Calculated properties

Task: estimate the DFT-HSE06 result for a F_i^0 center in AgSnF6 (silver tin fluoride) (space group P-1) (32-atom cell, from the pure elements) (remark: doubtful: it includes the strain energy of another functional's geometry).
Answer: formation enthalpy 0.75 eV

Task: estimate the HSE06+D3(BJ) result for a V_Hf^0 center in HfBr2I2 (space group P2/c) (30-atom cell).
Answer: computed maximum bandgap in the neighbourhood of the Fermi energy 1.724 eV and computed HOMO-LUMO gap 1.724 eV

Q: What does DFT-HSE06 give for a V_Zr^0 center in HfZr2Cr2N5 (hafnium zirconium chromium nitride) (space group C2/m) (30-atom cell)?
A: The D(E) averaged from about 0.4 eV below to about 0.4 eV above E_F is 0.144 states/eV per atom, the spin polarisation in the vicinity of the Fermi level is -6.77 %, the net spin magnetisation per cell is 16.68 Bohr magnetons and the largest atomic spin magnetic moment is 2.824 Bohr magnetons.

Q: What does vdW-DF3-opt2 give for GaBN2 (space group Amm2)?
A: The hole effective mass (harmonic mean over directions) is 1.743 m₀ and the highest Gamma-point phonon wavenumber of the calculated cell is 1364 1/cm.

Q: What does DFT-r2SCAN give for CdVO3 (cadmium vanadium oxide) (space group Pnma)?
A: The largest atomic spin magnetic moment is 0.785 Bohr magnetons.

Task: estimate the DFT-PBEsol result for K2LiBP2 (space group C2/m).
Answer: volumetric mass density 1.834 g/cm^3, mean distance to the closest neighbouring atom 2.346 Å, unit-cell parameter a 11.78 Å, lattice constant b 4.792 Å, cell length c 11.63 Å and lattice angle β of the conventional cell 119.4 degrees

Task: estimate the DFT-r2SCAN result for Sr3AsSb (space group Pmmn).
Answer: unit-cell parameter a 4.771 Å, lattice constant b 7.666 Å and cell length c 9.774 Å

Q: What does DFT-HSE06 give for the (101) surface of Zr4CoGa intermetallic (space group P4/mcc) (8.3 Å film) (remark: doubtful: it includes the strain energy of another functional's geometry)?
A: The surface formation energy is 1.75 J m-2.

Q: What does r2SCAN+rVV10 give for the (11-20) surface of Pd2NiAu (space group R-3m) (8.3 Å film)?
A: The total magnetic moment per atom is 0.40 Bohr magnetons per atom.

Task: estimate the DFT-r2SCAN result for a Mn_Si center in Fe5B2Si (space group I4/mcm) (1 in 4).
Answer: unit-cell parameter a 5.559 Å, cell length c 10.34 Å, mean dopant–neighbour distance over the 10 closest atoms 2.452 Å and ΔV_atom/V_atom 1.397 %

Task: estimate the DFT-PBEsol result for the (010) surface of Cs2TlAs (space group P21/m) (5.0 Å film).
Answer: E_vac − E_VBM 1.68 eV

Q: What does SevenNet-0 (machine-learned potential) give for TiAuIn intermetallic (space group Cmcm)?
A: The polycrystalline shear modulus in the Voigt-Reuss-Hill approximation is 19.93 GPa, the Young's modulus E in the Hill approximation is 56.66 GPa, the Poisson's ratio from the Hill-averaged bulk and shear moduli is 0.422, the longitudinal wave speed c_L in a polycrystal is 3.702 km/s, the transverse wave speed c_T in a polycrystalline solid is 1.361 km/s and the Debye temperature derived from elastic moduli is 173.9 K.

Q: What does DFT-HSE06 give for a V_Ir^0 center (site 3 of 3) in Ti4Ir3 intermetallic (space group P-1) (28-atom cell, Ti-rich) (remark: doubtful: it includes the strain energy of another functional's geometry)?
A: The formation enthalpy is 0.39 eV.

Q: What does DFT-PBEsol give for Sc6In2O (scandium indium oxide) (space group Fm-3m)?
A: The Poisson's ratio from the Hill-averaged bulk and shear moduli is 0.263, the longitudinal wave speed c_L in a polycrystal is 5.439 km/s, the transverse wave speed c_T in a polycrystalline solid is 3.085 km/s and the Debye temperature derived from elastic moduli is 379.8 K.

Q: What does DFT-HSE06 give for an As_Al^0 center (site 2 of 2) in In3Ga2Al3As8 (indium gallium aluminum arsenide) (space group P222) (32-atom cell)?
A: The computed maximum bandgap in the neighbourhood of the Fermi energy is 0.294 eV and the computed HOMO-LUMO gap is 0.294 eV.

Q: What does EAM (force field) give for the (100) surface of MgPd8 intermetallic (space group I4/mmm) (16.5 Å film)?
A: The surface formation energy is 1.74 J m-2.

Q: What does DFT-PBEsol give for a Zn_Co center (9-fold site) in HfCoAl intermetallic (space group P31m) (1 in 9)?
A: The substitutional energy is 0.46 eV.

Q: What does DFT-r2SCAN give for LaCo2GeN (space group Cmcm)?
A: The D(E) averaged from about 0.4 eV below to about 0.4 eV above E_F is 0.639 states/eV per atom, the spin polarisation in the vicinity of the Fermi level is -28.11 %, the polycrystalline shear modulus in the Voigt-Reuss-Hill approximation is 69.70 GPa, the Young's modulus E in the Hill approximation is 178.9 GPa, the largest atomic spin magnetic moment is 1.216 Bohr magnetons and the Poisson's ratio from the Hill-averaged bulk and shear moduli is 0.284.

Task: estimate the DFT-PBEsol result for a Sc_Cr center in MgCrO3 (magnesium chromium oxide) (space group R-3) (1 in 8).
Answer: substitutional energy -3.35 eV

Q: What does vdW-DF-cx give for the (001) surface of Au2Ag3 intermetallic (space group C2/m) (4.5 Å film)?
A: The D(E) averaged from about 0.2 eV below to about 0.2 eV above E_F is 0.229 states/eV per atom.

Task: estimate the rVV10 result for V substituting for W (next to 2 S and 4 Se) in W3ReSSe7 (space group P1) (1 in 6).
Answer: D(E) averaged from about 0.4 eV below to about 0.4 eV above E_F 0.334 states/eV per atom

As measured, UAs (Fm-3m) has an ordered moment of 2.25 μB (for U).
Task: estimate the r2SCAN+SOC result for UAs (space group Fm-3m) (remark: doubtful: the cells may be in different spin or electronic states, so their differences needn't come from the stated change).
Answer: largest atomic spin magnetic moment 2.165 Bohr magnetons and maximum magnitude of the site-projected orbital moment 1.639 Bohr magnetons

Q: What does DFT-PBEsol give for the (11-20) surface of Fe3CoNi3 intermetallic (space group R3m) (4.9 Å film)?
A: The D(E) averaged from about 0.2 eV below to about 0.2 eV above E_F is 1.191 states/eV per atom, the spin polarisation in the vicinity of the Fermi level is -63.31 % and the largest atomic spin magnetic moment is 2.936 Bohr magnetons.

Q: What does DFT-HSE06 give for the (0001) surface of Rh2In3 intermetallic (space group P-3m1) (5.5 Å film)?
A: The D(E) averaged from about 0.2 eV below to about 0.2 eV above E_F is 0.405 states/eV per atom.